First-principles data

With rev-vdW-DF2, we obtain for a two-dimensional (2D) nanosheet of InGaSSe (space group R3m, no. 160) (N = 2 layers) (remark: doubtful) an electron affinity (EA) of 4.85 eV.
Calculations on a (110) slab of orthorhombic tridymite (SiO2) (space group C222_1, no. 20) (13.2-Å-thick slab) with HSE06@PBE yield an electron affinity (EA) of 4.41 eV. Experimentally, SiO2 (amorphous) has an electron affinity of 0.9 eV (298 K).
Calculations on a (100)-oriented Ag2Se surface (space group Cmcm, no. 63) (9.0-Å-thick slab) with RPBE yield an electron affinity (EA) of 4.33 eV.
With GGA-PBE, we obtain for a (110)-oriented Si2N2O surface (space group Cmc2_1, no. 36) (9.4-Å-thick slab) an electron affinity (EA) of 2.98 eV.
Calculations on a (001)-oriented GeSi2 surface (space group C2/c, no. 15) (film thickness: 16.2 Å, termination: H) with r2SCAN meta-GGA yield an electron affinity (EA) of 3.73 eV.
Calculations on the (11-20) surface of GaAl4P5 (space group R3m) (3.9 Å film) with PBE+D3(BJ) yield an electron affinity (EA) of 3.84 eV.
With HSE06 hybrid DFT, we obtain for a (010)-oriented In3PAsSb surface (space group Cm, no. 8) (6.5-Å-thick slab) an electron affinity (EA) of 4.23 eV.
Calculations on the (001) surface of anhydrite (CaSO4) (space group Cmcm) (14.0 Å film) with HSE06 hybrid DFT yield an electron affinity (EA) of 1.13 eV.
Calculations on a (10-10)-oriented KSnAs surface (space group P6_3mc, no. 186) (3.6-Å-thick slab) with HSE06 hybrid DFT yield an electron affinity (EA) of 3.44 eV.
Calculations on a (11-20) surface slab of AlBN2 (thickness ≈ 7 Å, indexed as {110} in the underlying cubic cell, Sb substituted for the outermost Al) with HSE03 yield an electron affinity (EA) of 2.60 eV.
With GGA-PBE, we obtain for a (11-20)-oriented CdZnSeTe surface (space group R3m, no. 160) (6.6-Å-thick slab) an electron affinity (EA) of 3.96 eV.
Calculations on a two-dimensional (2D) nanosheet of ScFeCl6 (space group R3, no. 146) (N = 2 layers) with GGA-PBEsol yield an electron affinity (EA) of 6.64 eV.
With GGA-PBE, we obtain for a (11-20)-oriented w-BN surface (6.4-Å-thick slab) an electron affinity (EA) of 2.86 eV. In experiments on BN (cubic, F-43m), the electron affinity is -0.3 eV.
Calculations on a two-dimensional (2D) nanosheet of PbSe (space group Cmcm, no. 63) (N = 2 layers) with rev-vdW-DF2 yield an electron affinity (EA) of 3.56 eV. Experimentally, PbSe (Fm-3m) has an electron affinity of 4.2 eV.
Calculations on the (001) surface of alpha-PbF2 (space group Pnma) (11.5 Å film) with GGA-PBEsol yield an electron affinity (EA) of 2.09 eV.
Calculations on the (110) surface of zinc-blende InP (space group F-43m) (10.3 Å film) with PBE+D3 yield an electron affinity (EA) of 4.04 eV. Experiment gives it an electron affinity of 4.38 eV (single crystal, (110) face, photoelectric threshold minus gap).
Calculations on a (110)-oriented cubic AlN surface (space group F-43m, no. 216) (15.5-Å-thick slab) with HSE06@PBE yield an electron affinity (EA) of 2.50 eV. In the lab, AlN (P63mc) shows an electron affinity of 1.9 eV.
Calculations on a two-dimensional (2D) nanosheet of orthorhombic GeS (space group Pnma, no. 62) (N = 2 layers) with DFT-LDA yield an electron affinity (EA) of 3.62 eV. As measured, GeS (Pnma) has an electron affinity of 4.11 eV (photoemission ionisation energy minus band gap).
Calculations on a (001)-oriented KSbS2 surface (space group C2/c, no. 15) (5.8-Å-thick slab) with r2SCAN meta-GGA yield an electron affinity (EA) of 3.30 eV.
Calculations on a (110)-oriented ZnSe surface (11.9-Å-thick slab) with HSE06@PBE yield an electron affinity (EA) of 3.66 eV. As measured, the (110) surface of ZnSe (F-43m) has an electron affinity of 4.12 eV ((110) face, photoemission ionisation energy minus band gap).
With DFT-LDA, we obtain for a two-dimensional (2D) nanosheet of ordered GeS0.5Se0.5 an electron affinity (EA) of 3.54 eV.
With GGA-PBE, we obtain for a (100)-oriented Ga3As2Bi surface (space group I-4m2, no. 119) (8.5-Å-thick slab) an electron affinity (EA) of 4.03 eV.
With HSE06 hybrid DFT, we obtain for a (0001)-oriented α-quartz GeO2 surface (5.7-Å-thick slab) an electron affinity (EA) of 5.80 eV.
With r2SCAN+rVV10, we obtain for a (11-20)-oriented wurtzite ZnS surface (space group P6_3mc, no. 186) (7.7-Å-thick slab) an electron affinity (EA) of 3.24 eV. Experiment gives ZnS (cubic, F-43m) an electron affinity of 3.9 eV (298 K).